Computed values

vdW-DF-cx run on CsNiCl3 (space group P63/mmc), +2.4% uniaxial strain along [0001] finished: largest spin moment on one atom = 1.427 μB, energy relative to the unstrained cell = 2.584 meV/atom, uniaxial stress, positive in tension = 1.357 GPa [lab value: unstrained CsNiCl3 (hexagonal, P63/mmc): ordered moment 1 μB (for Ni, 1.6 K)]
MACE-MPA-0 (machine-learned potential) run on cubic BaZrO3, +1.5% equibiaxial strain in (001) finished: volume = 16 Å³/atom [lab value: unstrained BaZrO3 (Pm-3m): volume 14.73 Å³/atom (diffraction)]